First-principles data

We ran GW (G0W0 from LDA) on H (I4/mmm) (-1.2% [001] uniaxial strain) and found that its calculated lowest direct band-gap energy E_dir is 15.20 eV. When unstrained H2 (solid, P63/mmc) is measured, the optical gap is 11.1 eV (solid hydrogen, absorption edge, approximate). When In5AlP6 (P3m1) is calculated with HSE06+D3(BJ), the calculated lowest direct band-gap energy E_dir is 1.523 eV. We ran HSE06@PBE on rutile GeO2 (+1.5% (001) biaxial strain) and found that its calculated lowest direct band-gap energy E_dir is 2.846 eV. When unstrained GeO2 (rutile, P42/mnm) is measured, the band gap is 4.6 eV. When InGa2AlO6 (R3) (-3% biaxial strain in the (0001) plane) is calculated with HSE06@PBE, the calculated lowest direct band-gap energy E_dir is 4.771 eV. When 3C-SiC (F-43m) (+3.6% shear strain between [001] and [110]) is calculated with PBE+D4, the calculated lowest direct band-gap energy E_dir is 4.511 eV. Measurements on unstrained SiC (3C, F-43m) find a smallest direct gap of 6.0 eV (298 K). When ScInAl2N4 (P2/m) is calculated with hybrid DFT (HSE06), the calculated lowest direct band-gap energy E_dir is 3.180 eV. When MgO (Fm-3m) (+3% biaxial strain in (111), no Poisson relaxation) is calculated with DFT (PBE), the calculated lowest direct band-gap energy E_dir is 4.052 eV. Measurements on unstrained MgO (Fm-3m) find a band gap of 7.77 eV (reflectance). When SnGeSiN4 (Cm) (+0.5% (001) biaxial strain) is calculated with PBE0@PBE, the calculated lowest direct band-gap energy E_dir is 2.987 eV. When ordered Ge0.75Si0.25O2 (P2/m) (-1% (100) biaxial strain) is calculated with DFT (LDA), the calculated lowest direct band-gap energy E_dir is 2.465 eV. We ran GFN1-xTB (tight binding) on W4SeS7 (Cm) (-3.6% biaxial strain in the (100) plane) and found that its calculated lowest direct band-gap energy E_dir is 1.634 eV. We ran GW (G0W0 from PBE) on cubic BaZrO3 (Pm-3m) (+2% [111] uniaxial strain) and found that its calculated lowest direct band-gap energy E_dir is 4.765 eV. As measured, unstrained BaZrO3 (cubic perovskite, Pm-3m) has a smallest direct gap of 4.86 eV (UV-visible transmittance). When ordered PbHf0.5Ti0.5O3 (Fm-3m) (+1.5% (001) biaxial strain) is calculated with PBEsol0 (remark: doubtful: the step to a band edge, which was taken from another method's bands, may not hold here), the calculated lowest direct band-gap energy E_dir is 4.539 eV. When Na2SnWO6 (R-3) is calculated with WC, the calculated lowest direct band-gap energy E_dir is 3.059 eV. When ordered In0.4Al0.6P (Imm2) (+1% (100) biaxial strain) is calculated with HSE06@PBE, the calculated lowest direct band-gap energy E_dir is 1.901 eV. We ran DFT (PBE) on GaAl2PAs2 (Cm) and found that its calculated lowest direct band-gap energy E_dir is 1.582 eV. When ordered K0.5Cs0.5Cl0.5I0.5 (P4/mmm) (at 0.5 gigapascals) is calculated with PBEsol+D3, the calculated lowest direct band-gap energy E_dir is 3.980 eV.